Calculated properties

tin selenide, isolated sheet, in-plane ε_xx = ε_yy = -2% by r2SCAN (remark: doubtful: it relaxed to a cell whose proportions differ from the given one's by over 8%) -> m_e* 0.18 m₀
Bi₂RuFeO₆ (R3), +3% equibiaxial strain in (0001), other strain components zero by r2SCAN -> total magnetic moment per atom 0.48 μ_B/atom
VCrSe2 (C2/m), -1.2% uniaxial strain along [010] by PBE -> cell volume per atom 18.0 Å^3/atom
Ba₂BiTaO₆ (R3̄), under biaxial strain of +2% in the (0001) plane by HSE06 -> theoretical minimum vertical band gap 3.573 eV; vs measured: Ba2BiTaO6 (R-3): band gap 3.2 eV (film, 40 nm, optical absorption)